- Na2AgAuTe2 [Amm2]: r²SCAN calculated energy gap 0.00 eV
- K3AlF6 [Fm-3m], -2% biaxial strain in the (001) plane: r²SCAN calculated energy gap 7.62 eV
- Ta₂V₂CrRh [P1̄, #2]: mBEEF calculated energy gap 0.00 eV
- Cd₆S₂Se₃Te [Cm, #8], -1.6% biaxial strain in the (001) plane: HSE06 calculated energy gap 1.20 eV
- HfSnZnN [Cmcm, #63]: LDA calculated energy gap 0.00 eV
- vacancy-ordered double perovskite Cs₂PtCl₆ [Fm3̄m, #225], +1.6% uniaxial strain along [110], other dimensions held: HSE06 calculated energy gap 3.47 eV [experimental value: unstrained Cs2PtCl6 (Fm-3m): optical gap = 2.16 eV (powder)]
- In₅P₄Sb [I4̄m2, #119]: PBE0 calculated energy gap 1.30 eV
- zinc-blende GaN [F-43m], -1.6% uniaxial strain along [110]: HSE06 calculated energy gap 3.04 eV [experimental value: unstrained GaN (zincblende, F-43m): band gap = 3.3 eV (0 K)]
- Mg₂Hg₃S₅ [I4̄m2, #119]: revM06 calculated energy gap 3.13 eV
- Ti₂Cu₃ [P4/nmm, #129], +3.38% shear strain between [100] and [001]: HSE06 calculated energy gap 0.00 eV
- Ba₃SrNi₄O₈ [Imm2, #44], -1% uniaxial strain along [001]: HSE06 calculated energy gap 3.00 eV
- HfSn₂SiO₈ [Immm, #71]: HSE06 calculated energy gap 4.03 eV